Computed values

crystal; symmetry; case; method; remark; result; measured
monoclinic NaHF(BF4); #9; -; r2SCAN meta-GGA; -; volume 12 Å3/atom; -
hexagonal strontium copper phosphide (SrCuP); #194; -; DFT (PBEsol); -; volume 20 Å3/atom; -
CsZn2F5; Cc; -; DFT (PBE); -; volume 19 Å3/atom; -
monoclinic potassium bismuth oxide (KBiO2); #15; -; DFT (PBE); -; theoretical E_g^dir 1.90 eV; -
hexagonal Gd-Mg-Tl compound GdMgTl; #186; -; r2SCAN meta-GGA; -; "largest atomic magnetic moment 7.31 μ_B; J_s 0.00 T; abs((N_↑ − N_↓)/(N_↑ + N_↓)) at E_F 0.0 %; energy of the lowest non-ferromagnetic order relative to the ferromagnetic state -17 meV per magnetic atom"; -
tetragonal Na2Be4CP2; #139; -; r2SCAN+rVV10; -; "volumetric mass density 2.35 g/cm3; decomposition energy (negative if stable) 217 meV per atom; cohesive energy 3.89 eV/atom"; -
orthorhombic ZrTi2B2C; #65; -; r2SCAN meta-GGA; -; formation energy -0.9 eV/atom; -
hexagonal Sc-Co-In compound Sc2Co3In; #194; -; r2SCAN meta-GGA; -; "volumetric mass density 6.63 g/cm3; decomposition energy (negative if stable) 68 meV per atom; cohesive energy 4.36 eV/atom; electronic density of states at the Fermi level N(E_F) 0.50 per eV per atom"; -
triclinic lithium gallium molybdenum oxide (LiGaMo2O8); #2; -; r2SCAN meta-GGA; -; volume 13 Å3/atom; volume 12.93 Å³/atom (293 K, diffraction)
BaThBr6; R-3; -; r2SCAN+rVV10; -; volume 38 Å3/atom; -
orthorhombic Zr-Bi compound ZrBi; #63; -; DFT (PBE); -; "volumetric mass density 9.76 g/cm3; decomposition energy (negative if stable) -40 meV per atom; cohesive energy 4.75 eV/atom; electronic density of states at the Fermi level N(E_F) 0.67 per eV per atom"; -
Tl2TeSe4; Pmn21; -; a learned potential, Reuss's bound at 300 K, on a structure that the potential relaxed and DFT didn't; -; Reuss-averaged bulk modulus B_R at 300 K (ML potential) 22.2 GPa; -
hexagonal manganese arsenide (MnAs); #194; -; r2SCAN meta-GGA; -; volume 21 Å3/atom; MnAs (Pnma): volume 16.73 Å³/atom (diffraction)
rhombohedral lithium nickel ruthenium oxide (Li2Ni3RuO8); #148; -; r2SCAN+U; -; volume 10 Å3/atom; -
tetragonal RbBC4N4; #88; -; r2SCAN meta-GGA; -; "volumetric mass density 1.80 g/cm3; decomposition energy (negative if stable) 393 meV per atom; cohesive energy 5.69 eV/atom"; density 1.764 g/cm³ (tetragonal, calculated from X-ray cell)
Li5V2Si2O10; Pmm2; -; r2SCAN+U; -; net spin moment 0.0 μB/atom; -
tetragonal titanium vanadium germanide (TiV2Ge2); #127; -; r2SCAN meta-GGA; -; formation energy -0.4 eV/atom; -
Li2BeGeO4; Pc; -; DFT (PBE); -; volume 10 Å3/atom; -
hexagonal niobium manganese gallium germanide (NbMn6Ga2Ge4); #191; -; r2SCAN meta-GGA; -; "volumetric mass density 7.71 g/cm3; cohesive energy 3.80 eV/atom; electronic density of states at the Fermi level N(E_F) 0.45 per eV per atom"; -
orthorhombic barium cadmium thorium oxide (BaCdThO4); #36; -; r2SCAN meta-GGA; -; formation energy -2.8 eV/atom; -
orthorhombic Nb-Au-Ga compound NbAu5Ga2; #26; no spin; r2SCAN meta-GGA; -; "volumetric mass density 14.55 g/cm3; cohesive energy 3.74 eV/atom; electronic density of states at the Fermi level N(E_F) 0.447 per eV per atom"; -
Ru2IrSb3S3; Pc; -; DFT (PBE); -; formation energy -0.4 eV/atom; -
monoclinic Li4VO2F3; #12; -; r2SCAN+U; -; formation energy -2.9 eV/atom; -
hexagonal Ba-Au-Bi compound BaAuBi; #194; -; HSE06 hybrid DFT; -; volume 33 Å3/atom; volume 31.84 Å³/atom (diffraction)
tetragonal BaMnON; #129; -; r2SCAN meta-GGA; -; energy of the lowest non-ferromagnetic order relative to the ferromagnetic state -102 meV per magnetic atom; -
orthorhombic potassium lithium tungsten chloride (KLiWCl6); #47; -; r2SCAN+U; -; "largest atomic magnetic moment 1.23 μ_B; J_s 0.00 T; energy of the lowest non-ferromagnetic order relative to the ferromagnetic state -43 meV per magnetic atom"; -
trigonal Cs2RbBe2TaO6; #164; -; HSE06 hybrid DFT; -; net spin moment 0.0 μB/atom; -
PNH3I3; Cm; -; HSE06 hybrid DFT; -; theoretical band gap 2.4 eV; -
rhombohedral CuAsCl; #166; -; r2SCAN meta-GGA; -; "volumetric mass density 4.48 g/cm3; decomposition energy (negative if stable) -24 meV per atom; cohesive energy 3.13 eV/atom"; -
cubic Li-Co-Sn compound LiCo2Sn; #225; -; r2SCAN meta-GGA; -; "largest atomic magnetic moment 1.61 μ_B; J_s 0.65 T"; -
rhombohedral Ca-Co-Ni-Cu compound Ca3CoNi7Cu; #160; -; r2SCAN meta-GGA; -; volume 14 Å3/atom; -
orthorhombic Mn-Al compound Mn9Al; #20; -; r2SCAN meta-GGA; the magnetic order is undecided; "largest atomic magnetic moment 3.76 μ_B; J_s 0.33 T; abs((N_↑ − N_↓)/(N_↑ + N_↓)) at E_F 25 %; energy of the lowest non-ferromagnetic order relative to the ferromagnetic state -281 meV per magnetic atom"; -